| Formula | Symmetry | Case | measured | Method | Remark | Result |
|---|---|---|---|---|---|---|
| tetragonal B3N2P | I-4m2, no. 119 | (100) biaxial strain, ε = -1% | - | DFT-PBEsol | - | cell length c 11.74 Å; density 3.386 g/cm^3; average nearest-neighbour interatomic distance 1.656 Å; shortest N nearest-neighbour distance 1.612 Å; first-shell N bond distance (max.) 1.629 Å; out-of-plane strain ε⊥ for the (100) orientation 0.332 % |
| rock-salt TaC | Fm-3m | - | volume 11.04 Å³/atom (diffraction) | DFT-PBE | - | mean atomic volume 11.2 Å³ per atom |
| antifluorite Li2Se | Fm-3m | -1% uniaxial strain along [111] | - | DFT-PBEsol | - | lowest Γ-point phonon frequency excluding acoustic modes (imaginary reported as negative) 285.2 cm⁻¹; lattice thermal conductivity at 300 K, averaged over x, y and z 11.19 W/(m K); κL (⊥ c, 300 K) 10.84 W/(m K); c-axis lattice thermal conductivity at 300 K 11.88 W/(m K); directionally averaged lattice thermal conductivity at 300 K without isotope scattering 12.25 W/(m K) |
| cubic boron phosphide | - | (110) biaxial strain, ε = -0.75% | - | DFT-r2SCAN | - | hole effective mass mh* harmonically averaged over directions 0.267 m₀; ΔE vs. the undeformed cell 1.983 meV atom⁻¹; mean biaxial stress (tension positive) -3.542 GPa |
| TiAl2B6 | R-3m | - | - | PET-OMAD-S (machine-learned potential) | - | polycrystalline shear modulus in the Voigt-Reuss-Hill approximation 157.7 GPa; Hill Young's modulus EH 381.5 GPa; ω_max(Γ) of the simulation cell 974.1 cm⁻¹; mixing enthalpy with respect to P6/mmm TiB2 and P6/mmm AlB2 18.43 meV atom⁻¹; ν (Hill average) 0.209; polycrystalline longitudinal sound velocity 10.85 km/s |
| Sb2AlNAs2 | I-4m2 | - | - | DFT-PBEsol | - | mean atomic volume 23.4 Å³ per atom |
| rock salt zirconium nitride | Fm-3m, no. 225 | (001) biaxial strain, ε = -0.75% | - | WC | - | lowest Γ-point phonon frequency excluding acoustic modes (imaginary reported as negative) 490.5 cm⁻¹ |
| hexagonal HfMoN2 | P-6m2, no. 187 | - | - | DFT-PBEsol | - | θD from elastic constants 507.3 K |
| tetragonal WMoC | I-4m2, no. 119 | - | - | DFT-PBEsol | without LO-TO splitting | maximum zone-center phonon frequency (no LO-TO splitting) 766 cm⁻¹ |
| cubic NaZnP | F-43m, no. 216 | - | - | DFT-PBEsol | - | hole effective mass mh* harmonically averaged over directions 0.145 m₀; polycrystalline shear modulus in the Voigt-Reuss-Hill approximation 19.78 GPa; Hill Young's modulus EH 53.02 GPa; elastic stiffness c11 111.3 GPa; elastic stiffness c12 27.19 GPa |
| cubic Rb (rubidium) | Im-3m, no. 229 | - | - | DFT-PBEsol | - | N(E) within ~0.4 eV of EF 0.904 states/eV per atom |
| rhombohedral KScTe2 | R-3m, no. 166 | - | - | LAK | without LO-TO splitting | maximum zone-center phonon frequency (no LO-TO splitting) 228 cm⁻¹ |
| TaWMo2 | Fm-3m | - | - | DFT-PBEsol | doubtful | total EPC strength λ 0.262 |
| hexagonal LiPt | P-6m2, no. 187 | - | volume 13.62 Å³/atom (diffraction) | BLYP | - | mean atomic volume 14.6 Å³ per atom |
| cubic HfPd2In | Fm-3m, no. 225 | - | - | DFT (LDA) | without LO-TO splitting | maximum zone-center phonon frequency (no LO-TO splitting) 160 cm⁻¹ |
| tetragonal TiAgAl2 | P4/mmm, no. 123 | - | - | DFT-PBE | - | formation enthalpy -0.26 eV per atom |
| cubic boron arsenide | F-43m, no. 216 | external pressure of 2.5 GPa | BAs (cubic, F-43m) at ambient pressure: Poisson's ratio 0.22; BAs (zincblende, F-43m) at ambient pressure: Debye temperature 800 K | DFT-PBEsol | - | ν (Hill average) 0.160; polycrystalline longitudinal sound velocity 7.822 km/s; transverse sound velocity vt of the polycrystalline aggregate 4.976 km/s; θD from elastic constants 687.1 K |
| cubic strontium chloride | - | +1% biaxial strain parallel to (110), zero out-of-plane strain | - | DFT-PBEsol | - | average nearest-neighbour interatomic distance 3.007 Å; shortest Cl nearest-neighbour distance 3.007 Å; first-shell Cl bond distance (max.) 3.021 Å |
| NbRuGa2 | I-4m2 | on the lattice of NbRuAl2 | - | DFT-PBEsol | - | lowest Γ-point phonon frequency excluding acoustic modes (imaginary reported as negative) 103.7 cm⁻¹ |
| hexagonal NaSnP | P63mc, no. 186 | - | - | PET-OMAD-S (machine-learned potential) | - | elastic stiffness c44 12.38 GPa; ν (Hill average) 0.254; polycrystalline longitudinal sound velocity 3.771 km/s; transverse sound velocity vt of the polycrystalline aggregate 2.165 km/s; θD from elastic constants 244.9 K |
| L12 AgPt3 | Pm-3m, no. 221 | - | - | TPSS | - | formation enthalpy 0.02 eV per atom |
| TaP | P63/mmc | - | - | DFT-PBE | - | formation enthalpy -0.86 eV per atom |
| tetragonal HfZrC2 | P4/mmm, no. 123 | - | - | DFT-PBEsol | - | ab-plane electron-phonon resistivity at 300 K 15.87 μΩ·cm; phonon-limited resistivity along the c axis at 300 K 15.66 μΩ·cm; total EPC strength λ 0.174; mean free path of electrons at 300 K 22.26 nm |
| perovskite potassium zinc fluoride | Pm-3m, no. 221 | - | - | DFT-PBE | doubtful | hole effective mass mh* harmonically averaged over directions 1.184 m₀ |
| alpha-Zr2N2S | - | - | volume 14.43 Å³/atom (diffraction) | DFT-PBE | - | mean atomic volume 14.6 Å³ per atom |
| cubic Mg4TlAg3 | Im-3m, no. 229 | - | - | DFT-PBEsol | - | computed energy band gap 0.00 eV |
| Hf3ZrN4 | Pm-3m | - | - | DFT-PBEsol | - | density 12.39 g/cm^3; average nearest-neighbour interatomic distance 2.253 Å; unit cell dimension a 4.506 Å; average distance between Zr and its 6 nearest neighbours 2.253 Å; average distance between Hf and its 6 nearest neighbours 2.253 Å |
| vacancy-ordered double perovskite rubidium hexabromotellurate | - | - | - | DFT-r2SCAN | - | mean atomic volume 35.6 Å³ per atom |
| L10 PtCd | - | - | - | DFT-PBEsol | - | mean atomic volume 16.7 Å³ per atom |
| zinc-blende CdTe | F-43m | +1.5% biaxial strain in the (001) plane | - | Stillinger-Weber (force field) | - | ΔE vs. the undeformed cell 2.915 meV atom⁻¹; mean biaxial stress (tension positive) 0.903 GPa |
| tetragonal RuIr | P4/mmm, no. 123 | - | - | DFT-PBEsol | - | N(E) within ~0.2 eV of EF 0.880 states/eV per atom; polycrystalline shear modulus in the Voigt-Reuss-Hill approximation 246.8 GPa; Hill Young's modulus EH 605.7 GPa; elastic stiffness c11 739.9 GPa; elastic stiffness c12 131.1 GPa; elastic stiffness c13 242.2 GPa |
| tetragonal Ga2Ge | I4/mcm, no. 140 | - | - | DFT-PBEsol | - | density 6.226 g/cm^3; average nearest-neighbour interatomic distance 2.653 Å; unit cell dimension a 6.029 Å; cell length c 6.226 Å; avg. NN distance at the Ga site (15 neighbors) 3.209 Å |